DFT results

| Crystal | Space group | Case | Method | Result | expt. |
|---|---|---|---|---|---|
| Ba2CaIn2O6 | No. 139 | (001) surface plane, slab: large | the study of adsorption in HSE06+D4 (starting from r2SCAN's structures) | adsorption energy E_ads of CO calculated using HSE06 with the D4 dispersion correction -0.70 eV | - |
| Ni2In3 | P-3m1 | - | r²SCAN | V/N 17.6 Å³/atom | volume 17.65 Å³/atom (diffraction) |